Simulation summary

ScP (P6<sub>3</sub>/mmc), started as wurtzite | r²SCAN | density of states within about 0.2 eV of the Fermi level 0.051 states/eV per atom | energy relative to the NiAs type structure 112.8 meV/atom
CoNi (Pmma), at 5 GPa | r²SCAN | density of states within about 0.2 eV of the Fermi level 0.635 states/eV per atom | mean Fermi velocity 3.921 10⁵ m/s | spin polarisation near the Fermi level -59.34 % | largest spin moment on one atom 2.008 μB | orbital moment of the most magnetic element 0.074 μB; vs measured: CoNi (alloy, Fm-3m) at ambient pressure: ordered moment = 1.8 μB (for Co, neutron diffuse scattering)
BaYMn<sub>4</sub>P<sub>4</sub> (P4/mmm), at 6 GPa | HSE06 | density of states within about 0.2 eV of the Fermi level 0.307 states/eV per atom | spin polarisation near the Fermi level -28.52 % | largest spin moment on one atom 3.913 μB
Ti<sub>2</sub>Nb<sub>3</sub>Cu<sub>5</sub> (P4/mmm) | vdW-DF3-opt1 | density of states within about 0.2 eV of the Fermi level 0.973 states/eV per atom
Sr<sub>2</sub>ZrTaO<sub>6</sub> (Fm-3m) | v2-sregTM | density of states within about 0.2 eV of the Fermi level 0.199 states/eV per atom
Ti<sub>3</sub>VMoN<sub>5</sub> (R3m) | HSE06 | density of states within about 0.2 eV of the Fermi level 0.378 states/eV per atom
NpRh<sub>2</sub>Ge<sub>2</sub> (I4/mmm), +4.5% uniaxial strain along [001], other dimensions held | r²SCAN | density of states within about 0.2 eV of the Fermi level 0.444 states/eV per atom | spin polarisation near the Fermi level 9.25 % | largest spin moment on one atom 4.014 μB | energy relative to the unstrained cell 18.06 meV/atom | uniaxial stress, positive in tension 6.740 GPa
LiS<sub>8</sub> (Cm), at 4.5 GPa | WC | density of states within about 0.2 eV of the Fermi level 0.195 states/eV per atom